At the PET-MAD-S 1.6 (machine-learned potential) level, TaWMo2N4 (P3m1) shows a lowest optical phonon at the zone centre (negative if imaginary) of 46.90 cm⁻¹.
According to PET-OMAD-S (machine-learned potential), GaInPSb (P3m1) (-0.8% (0001) biaxial strain) has a volume of 26.6 Å³/atom.
At the PBE+D3(BJ) level, ε-indium monoselenide (P-6m2) (-1% (0001) biaxial strain) shows an energy relative to the unstrained cell of 1.742 meV/atom and a mean in-plane stress, positive in tension of -0.802 GPa.
According to PET-OMat-S (machine-learned potential), Ba2GaS6Sb (Fm-3m) (remark: without LO-TO splitting) has a highest zone-center phonon of 328 cm-1.
At the DFT (LDA) level, LaScSn (I4/mmm) shows a density of states within about 0.2 eV of the Fermi level of 1.528 states/eV per atom.
Experimentally, unstrained AlP (F-43m) has a band gap of 2.45 eV (300 K, indirect absorption edge). At the GW (G0W0@PBE) level, B3 aluminium phosphide (uniaxial strain ∥ [110]: +1.6%, transverse dimensions constant) shows a computed band gap of 2.26 eV.
At the DFT-PBEsol level, LaIn2N3 (P-3m1) (on the lattice of LaSc2N3) shows an elastic constant C33 of 357.8 GPa and an elastic constant C44 of 73.12 GPa.
According to r2SCANh, Al2GaP3 (P3m1) has a computed smallest direct gap of 2.994 eV.
At the rigid-ion Morse (force field) level, Zn4GeSiO8 (P3m1) shows a lowest optical phonon at the zone centre (negative if imaginary) of 48.53 cm⁻¹.
According to DFT-PBEsol, H6O4PbTi3 (Fm-3m) (P = 12 GPa) has a lattice constant a of 9.850 Å, a density of 5.851 g/cm³, a mean distance to the nearest neighbour of 1.950 Å and a mean distance from the Ti site to its 8 nearest neighbours of 1.945 Å.
As measured, unstrained SiC (3C, F-43m) has a band gap of 2.3 eV (indirect). According to GW (G0W0@PBE), zincblende silicon carbide (+4.5% (001) biaxial strain) has a computed band gap of 1.38 eV.
According to PET-MAD-S 1.6 (machine-learned potential), Mo3TaW2 (Pm) (+1.5% uniaxial strain parallel to [100]) has an energy relative to the unstrained cell of 2.686 meV/atom and a uniaxial stress, positive in tension of 3.468 GPa.